{"formula": "rhombohedral ordered Ba₀.₂₅Ca₀.₇₅Ge₂", "sg": "R32", "case": "same cell size and shape as BaCa₃Si₈", "xc": "GGA-PBEsol", "remark": "without LO-TO splitting", "top optical phonon [cm⁻¹]": 295}
{"formula": "Ta3VMo2", "sg": "P4/mmm", "xc": "GGA-PBEsol", "resistivity at 300 K [μΩ cm]": 12.1}
{"formula": "tetragonal CuGa₃As₂Te₂", "sg": "P4̄m2", "case": "(110) biaxial strain, ε = -0.5%", "xc": "GW (G0W0@r²SCAN)", "calculated band gap [eV]": 0.73}
{"formula": "Sn4S6TeSe", "sg": "P3m1", "xc": "rVV10", "shear modulus (Hill average) [GPa]": 18.31, "Young's modulus (Hill average) [GPa]": 46.59, "highest zone-centre vibration of the computed cell [cm⁻¹]": 287.1, "energy of mixing from Sn2S3Se and Sn2S3Te in the P-3m1 structure [meV/atom]": 2.783, "Poisson's ratio (Hill average)": 0.272}
{"formula": "rhombohedral tantalum diselenide (TaSe₂)", "sg": "R3̄m", "case": "(0001) biaxial strain, ε = +3%", "xc": "r²SCAN+D3(BJ)", "strain normal to the (0001) plane [%]": -1.224}
{"formula": "AlCu", "sg": "P6/mmm", "case": "+2.4% uniaxial strain along [1-100]", "xc": "TM", "density of states within about 0.2 eV of the Fermi level [states/eV per atom]": 0.304, "uniaxial stress, positive in tension [GPa]": 3.409}
{"formula": "KNaCdTe2", "sg": "I-4m2", "xc": "vdW-DF3-opt1", "hole mass (harmonic mean over directions) [m_e]": 0.270, "shear modulus (Hill average) [GPa]": 5.11, "Young's modulus (Hill average) [GPa]": 14.16, "elastic constant C11 [GPa]": 40.55, "elastic constant C12 [GPa]": 11.06}
{"formula": "tetragonal titanium carbide (TiC)", "sg": "I4/mmm", "xc": "HSEsol", "calculated band gap [eV]": 0.00}
{"formula": "LaLuInF7", "sg": "Amm2", "xc": "BEEF-vdW", "mean electron mass [electron masses]": 1.22}
{"formula": "orthorhombic ordered WS₁.₅Se₀.₅", "sg": "Imm2", "case": "same cell size and shape as Sn₂S₃Se", "xc": "mBEEF", "density of states within about 0.4 eV of the Fermi level [states/eV per atom]": 0.549}
{"formula": "monoclinic ordered BiTa₀.₅Nb₀.₅O₄", "sg": "P2", "xc": "r2SCAN meta-GGA", "hole mass (harmonic mean over directions) [m_e]": 0.863, "highest zone-centre vibration of the computed cell [cm⁻¹]": 756.8, "energy of mixing from BiNbO4 and BiTaO4 in the P2/c structure [meV/atom]": 0.459}
{"formula": "β-oxalic acid", "xc": "GW (G0W0@HSE06)", "calculated band gap [eV]": 7.36}
{"formula": "trigonal ordered Zr₀.₅Ti₀.₅Se₁.₅Te₀.₅", "sg": "P3m1", "xc": "r²SCAN+rVV10", "remark": "without LO-TO splitting", "top optical phonon [cm⁻¹]": 291}
{"formula": "LiAuH2", "sg": "R-3m", "case": "-3% uniaxial strain along [11-20], other dimensions held", "xc": "r2SCAN meta-GGA", "calculated smallest direct gap [eV]": 0.766}
{"formula": "trigonal InGeO₃", "sg": "P3̄1m", "xc": "HLE16", "mean electron mass [electron masses]": 0.29}
{"formula": "LaYLuF3Br6", "sg": "Cm", "xc": "r²SCAN+D3(BJ)-ATM", "static permittivity": 7.2}
{"formula": "trigonal InGaBP₃", "sg": "P3m1", "case": "(0001) biaxial strain, ε = +1%", "xc": "HSE06 hybrid DFT", "strain normal to the (0001) plane [%]": -0.422}
{"formula": "monoclinic ordered Zn₀.₂₅Cd₀.₇₅Te₀.₇₅S₀.₂₅", "sg": "Cm", "xc": "GGA-PBEsol", "remark": "without LO-TO splitting", "top optical phonon [cm⁻¹]": 278}
{"formula": "tetragonal ZrNi₂Si₂", "sg": "I4/mmm", "xc": "OFR2", "density of states within about 0.2 eV of the Fermi level [states/eV per atom]": 0.577}
{"formula": "Mg2CdHgTe4", "sg": "P3m1", "case": "-2% biaxial strain in the (0001) plane", "xc": "r2SCAN meta-GGA", "lowest optical phonon at the zone centre (negative if imaginary) [cm⁻¹]": 20.50}
{"formula": "monoclinic SbNO", "sg": "Cc", "case": "(001) in-plane biaxial strain of +1%, no out-of-plane cell relaxation", "xc": "HSE06 hybrid DFT", "calculated band gap [eV]": 2.74}
{"formula": "CsCl-type CsI", "sg": "Pm-3m", "case": "at 1 GPa", "xc": "r2SCAN meta-GGA", "volume [Å³ per atom]": 45.8, "expt.": "CsI (Pm-3m) at ambient pressure: volume = 47.62 Å³/atom (diffraction)"}
{"formula": "Ga2AlP2Sb", "sg": "Cm", "xc": "GGA-PBEsol", "remark": "without LO-TO splitting", "top optical phonon [cm⁻¹]": 424}
{"formula": "cubic CsNa₂Bi", "sg": "Fm3̄m", "xc": "r2SCAN meta-GGA", "energy of formation [eV per atom]": -0.47}